Computed values

Within r2SCAN, S on the Se site (SSe) in tetragonal K2HgGeSe4 [I-42m, no. 121] (1 out of 16) is found to have a substitutional energy of -0.09 eV.
Within LDA (VWN), tetragonal Pt8Cu [I4/mmm, no. 139] is found to have a density of states within about 0.4 eV of the Fermi energy of 1.303 states/eV per atom.
Within HSE06, F substituting for O in NiPtO3 [R-3] (1 in 24) (remark: not the ground state) is found to have a largest single-site spin moment (m_max) of 1.728 Bohr magnetons.
Within r2SCAN, rhombohedral ScCrAs2 [R-3m, no. 166] is found to have an E_form of -0.95 eV atom⁻¹.
Within PBEsol, a neutral W vacancy (VW) in orthorhombic WRh2Co [Ama2, no. 40] (supercell size: 32 atoms) is found to have an average outward relaxation of the first-neighbor shell around the defect of 0.001 Å and a maximum host-atom displacement of 0.045 Å.
Within r2SCAN+D3(BJ)+SOC, tetragonal Cu2GaAsSe4(100) [I-42m, no. 121] (11.4-Å-thick slab) (remark: doubtful: it includes the strain energy of another functional's geometry) is found to have a surface energy per unit area of 0.68 J/m².
In experiments on Co2N (Pnnm), the volume is 9.52 Å³/atom (diffraction). trigonal dicobalt nitride [P-31m, no. 162] was studied in PBEsol, where its atomic volume equals 8.7 Å^3/atom.
Ba3In2P4 [C2/m] was studied in SG4, where its calculated VBM–CBM gap equals 0.19 eV.
tetragonal tungsten monoboride(100) (7.8-Å-thick slab) was studied in r2SCAN+SOC (remark: doubtful: it includes the strain energy of another functional's geometry), where its surface energy per unit area equals 3.76 J/m².
Within N12, tetragonal Fe8Co2Pd4CuNi [I4/mmm, no. 139] (remark: doubtful: it includes the strain energy of another functional's geometry) is found to have a ΔE_mix vs. P4/mmm Fe4CoPd2Ni and P4/mmm Fe4CoPd2Cu of -0.080 meV/atom.
Within r2SCAN+rVV10, Co2AlSi2 [P-3m1] is found to have a density of states within about 0.4 eV of the Fermi energy of 0.316 states/eV per atom.
monoclinic H2MnP2O7 [C2/c, no. 15] was studied in PBEsol+DMFT, where its largest long-lived d-shell local moment in the paramagnetic state equals 4.870 Bohr magnetons and its largest instantaneous d-electron local moment equals 4.883 Bohr magnetons.
tetragonal BeHg4S5 [I-4, no. 82] was studied in SevenNet-0 (machine-learned potential), where its E_form equals -0.28 eV atom⁻¹.
Cd4ZnS3Se2 [Cm] was studied in PBEsol, where its harmonic mean of the directional hole effective masses equals 0.232 m0, its isotropic shear modulus μ (Hill approximation) equals 18.86 GPa, its polycrystalline Young's modulus (Hill) equals 51.18 GPa, its VRH Poisson's ratio equals 0.357 and its v_L (polycrystal) equals 4.050 km s⁻¹.
A neutral Pd vacancy in Ca2PdH4 [I4/mmm] (35-atom cell, from the pure elements) was studied in HSE06 (remark: doubtful: it includes the strain energy of another functional's geometry), where its energy of formation equals 1.97 eV.
Within HSE06, the (110) surface of Sr3CaZn2 [P4/mmm] (8.2 Å film) (remark: doubtful: it includes the strain energy of another functional's geometry) is found to have a surface energy per unit area of 0.48 J/m².
Within PBEsol+DMFT, Fe on the Mn site (FeMn) in cubic TiMnRhSn [F-43m, no. 216] (1 out of 8) (remark: doubtful: the result may owe much to the strain of another method's geometry) is found to have a largest long-lived d-shell local moment in the paramagnetic state of 2.850 Bohr magnetons and a largest instantaneous d-electron local moment of 3.168 Bohr magnetons.
AgGe2As3 [Cc] was studied in MACE-MPA-0 (machine-learned potential) (remark: without LO-TO splitting), where its highest-frequency Γ mode without LO–TO splitting equals 238 cm⁻¹.
V3CoGaSe8 [R3m] was studied in PBEsol+DMFT, where its largest long-lived d-shell local moment in the paramagnetic state equals 0.807 Bohr magnetons and its largest instantaneous d-electron local moment equals 1.943 Bohr magnetons.
Within r2SCAN, trigonal BaAl2Ti2O8(10-11) [P-3, no. 147] (12.3-Å-thick slab) is found to have a surface energy per unit area of 0.85 J/m².
Within LDA, Ca on the Ba site (CaBa) in tetragonal BaSe2S [P-421m, no. 113] (1 out of 8) (remark: doubtful: it includes the strain energy of another functional's geometry) is found to have a substitutional energy of 0.81 eV.
The (001) surface of MgSe2 [C2/m] (9.7 Å film) was studied in HISS+SOC, where its calculated E_g^dir equals 2.440 eV.
Within r2SCAN, monoclinic Rb2SnZn2Te4(010) [C2/m, no. 12] (8.9-Å-thick slab) is found to have a conduction band minimum below the vacuum level of 2.79 eV.
Within PBEsol, B4PAs2Sb [Cm] is found to have an E_form of 0.01 eV atom⁻¹.
Within r2SCAN-L, cubic Zr3Pt [Pm-3n, no. 223] is found to have a density of states within about 0.4 eV of the Fermi energy of 1.106 states/eV per atom.
cubic Co8N [Fm-3m, no. 225] was studied in PBEsol+DMFT, where its largest long-lived d-shell local moment in the paramagnetic state equals 1.299 Bohr magnetons and its largest instantaneous d-electron local moment equals 1.783 Bohr magnetons.
Ta on the Sc site (TaSc) in cubic Sc2IrAl [Fm-3m, no. 225] (1 out of 16) was studied in vdW-DF (remark: doubtful: it includes the strain energy of another functional's geometry), where its substitutional energy equals 1.12 eV.
Se on the P site (SeP) (site 1 of 2) in trigonal Ga3PAsSb [P3m1, no. 156] (1 out of 8) was studied in r2SCAN+SOC (remark: doubtful), where its substitutional energy equals 0.23 eV.
tetragonal ZrAuGe2 [P4/nmm, no. 129] was studied in PBEsol, where its bulk elastic modulus equals 130 GPa.
Within HSE06, tetragonal W5RuIr4(110) [P4/mmm, no. 123] (7.8-Å-thick slab) is found to have a calculated VBM–CBM gap of 0.00 eV.
cubic TaPtAl(110) [F-43m, no. 216] (6.4-Å-thick slab) was studied in r2SCAN, where its surface energy per unit area equals 2.57 J/m².
cubic TiCrIrZn [F-43m, no. 216] was studied in MACE-MPA-0 (machine-learned potential), where its E_form equals -0.35 eV atom⁻¹.